NbWAs2P2 (Cm), -3% uniaxial strain along [001]
functional: PET-OMat-S (machine-learned potential)
strain-induced change in total energy: 11.70 meV atom⁻¹
uniaxial normal stress (compression negative): -7.326 GPa

AuGaS2 (P3m1)
functional: MACE-MPA-0 (machine-learned potential)
remark: without LO-TO splitting
highest phonon wavenumber at q = 0 (without LO–TO splitting): 331 1/cm

NaScZn4P4 (P2/m)
functional: GGA-PBEsol
lowest zone-center optical phonon frequency (negative if imaginary): 81.87 1/cm

titanium aluminum carbide 312 (P63/mmc), -1.5% uniaxial strain along [0001]
functional: GGA-PBE
V/N: 12.6 A^3/atom

2H-tungsten diselenide (P63/mmc), -3% biaxial strain in the (0001) plane, other dimensions held
functional: DFT-LDA
computed band gap: 0.70 eV
experimental value: unstrained WSe2 (layer-type, P63/mmc): band gap 1.2 eV

Pb3ZrNb2O9 (Pm)
functional: GGA-PBE
V/N: 14.1 A^3/atom

LiSnNO (Pca21)
functional: GGA-PBEsol
me*: 0.27 m0

FeCoNi (P3m1), -1.5% uniaxial strain along [0001]
functional: GGA-PBE
electronic DOS in a window of about ±0.2 eV centered on the Fermi energy: 1.210 states/eV per atom
average vF: 2.424 10⁵ m/s
spin polarization around the Fermi energy: -70.83 %
maximum local spin moment: 2.474 Bohr magnetons

wurtzite aluminum arsenide, +0.75% uniaxial strain along [1-100]
functional: CHGNet 0.3.0 (machine-learned potential)
V/N: 23.6 A^3/atom
experimental value: unstrained AlAs (F-43m): volume 22.67 Å³/atom (diffraction)

MnCoNi6 (R-3m)
functional: r²SCAN
magnetic moment per atom: 1.17 Bohr magnetons per atom

B2 AuY
functional: GGA-PBE
elastic stiffness c44: 33.52 GPa
Hill-averaged Poisson ratio: 0.330
aggregate compressional wave velocity VP: 3.564 km/s
transverse wave speed cT in a polycrystalline solid: 1.794 km/s
Debye temperature from elastic constants: 209.3 K

GeSi3 (P3m1), +3% biaxial strain in the (0001) plane
functional: GFN1-xTB (tight binding)
me*: 0.32 m0